Calculated properties

Q: What does rigid-ion Morse (force field) give for tetragonal ordered SrZr0.5Ti0.5O3 [I4/m, no. 87] (biaxially strained by -1.5% in the (110) plane)?
A: The energy relative to the unstrained cell is 6.078 meV/atom and the mean in-plane stress, positive in tension is -5.106 GPa.

Q: What does DFT (PBE) give for trigonal Al2GaN3 [P3m1, no. 156] (biaxially strained by -0.75% in the (10-10) plane)?
A: The volume is 11 Å³/atom.

Task: estimate the DFT (PBEsol) result for wurtzite lithium fluoride (remark: without LO-TO splitting).
Answer: top optical phonon 531 cm-1
In the lab, LiF (Fm-3m) shows a highest zone-centre phonon of 305.2 cm⁻¹.

Task: estimate the MACE-MPA-0 (machine-learned potential) result for Mg2CdZn2O5 [Imm2].
Answer: volume 13 Å³/atom

Q: What does DFT (PBE) give for hexagonal niobium phosphide [P6_3/mmc, no. 194] (starting prototype: wurtzite)?
A: The energy of formation is -0.6 eV/atom.

Task: estimate the DFT (PBEsol) result for CaPb2Sb2 [P-3m1] (remark: doubtful).
Answer: density of states within about 0.2 eV of the Fermi level 0.294 states/eV per atom

Q: What does DFT (PBE) give for rhombohedral Co8WNb2Ta [R3m, no. 160] (ferromagnetic order)?
A: The energy of formation is -0.1 eV/atom.

Task: estimate the DFT (r2SCAN) result for monoclinic Y2LuLaO6 [Pm, no. 6].
Answer: lattice constant a 5.870 Å, lattice constant b 3.672 Å, lattice constant c 6.528 Å, density 6.936 g/cm³, mean distance to the nearest neighbour 2.262 Å and β of the conventional cell 90.96 °

Q: What does DFT (PBEsol) give for orthorhombic Al2GaAs3 [Imm2, no. 44] (biaxially strained by +1% in the (001) plane)?
A: The hole mass (harmonic mean over directions) is 0.174 m_e, the energy relative to the unstrained cell is 1.469 meV/atom and the mean in-plane stress, positive in tension is 1.056 GPa.

Task: estimate the DFT (PBEsol) result for monoclinic FeKSe2 [C2/c, no. 15] (+2% biaxial (001) strain at constant perpendicular cell length).
Answer: net moment 0.0 μB/atom

Task: estimate the DFT-LDA result for CaZrSb2 [R-3m].
Answer: energy of formation -0.9 eV/atom

Task: estimate the SevenNet-l3i5 (machine-learned potential) result for tetragonal VMgPCl [P4/mmm, no. 123] (remark: doubtful: it relaxed to a cell whose proportions differ from the given one's by over 8%).
Answer: volume 19 Å³/atom

Task: estimate the DFT-LDA result for orthorhombic SnHf3O8 [Amm2, no. 38].
Answer: calculated band gap 3.1 eV

Task: estimate the DFT (PBEsol) result for triclinic Ga6As3PSb2 [P1, no. 1] (biaxially strained by -1.5% in the (001) plane).
Answer: volume 23 Å³/atom

Q: What does DFT (PBE) give for tetragonal SnRuBa2O6 [P4/mmm, no. 123]?
A: The density is 7.052 g/cm³, the mean distance to the nearest neighbour is 2.208 Å, the lattice constant a is 4.086 Å, the lattice constant c is 8.328 Å and the mean distance from the Ru site to its 6 nearest neighbours is 2.043 Å.

Q: What does PET-OMat-S (machine-learned potential) give for paraelectric SnPS3 (biaxially strained by +0.75% in the (001) plane)?
A: The volume is 24 Å³/atom.
Experiment gives unstrained SnPS3 (P21/c) a volume of 22.66 Å³/atom (diffraction).